First-principles data

Within r2SCAN meta-GGA, Nb$_7$Ta$_2$ (C2/m) ((100) in-plane biaxial strain of -1%) is found to have an atomic volume of 17.9 Å3/atom.
Al$_3$Fe$_2$ (P-3m1) was studied in DFT (PBEsol) (remark: not the ground state), where its atomic volume equals 14.1 Å3/atom.
ZrMoTiTe6 (R3) was studied in r2SCAN+rVV10, where its atomic volume equals 28.3 Å3/atom.
MgTe (P4$_2$/mnm) (1 GPa) was studied in optB88-vdW, where its atomic volume equals 35.4 Å3/atom. As measured, MgTe (P63mc) at ambient pressure has a volume of 32.42 Å³/atom (diffraction).
Within r2SCAN meta-GGA, GeInSr (C2/m) is found to have an atomic volume of 27.2 Å3/atom.
Mo$_2$Si$_3$Ti (Amm2) (-1.5% [010] uniaxial strain) was studied in rev-vdW-DF2, where its atomic volume equals 14.2 Å3/atom.
Cd$_3$MgS$_2$Se$_2$ (Cmm2) was studied in r2SCAN meta-GGA, where its atomic volume equals 26.4 Å3/atom.
B$_2$NaNbO$_6$ (R-3) was studied in r2SCAN meta-GGA, where its atomic volume equals 10.9 Å3/atom.
Within PET-OMAD-S (machine-learned potential), SrMgAg2Si2 (P-3m1) is found to have an atomic volume of 20.1 Å3/atom.
O$_3$S (P2$_1$/c) ((001) in-plane biaxial strain of +0.75%) was studied in r2SCAN+D3(BJ), where its atomic volume equals 13.1 Å3/atom. In the lab, unstrained O3S (P21/c) shows a volume of 13.78 Å³/atom (diffraction).
Rb3BAs2 (C2/c) was studied in MS0, where its atomic volume equals 35.7 Å3/atom. Experiment gives it a volume of 34.62 Å³/atom (diffraction).
Within PET-OMAD-S (machine-learned potential), AgAlCl$_6$Rb$_2$ (Fm-3m) is found to have an atomic volume of 25.0 Å3/atom.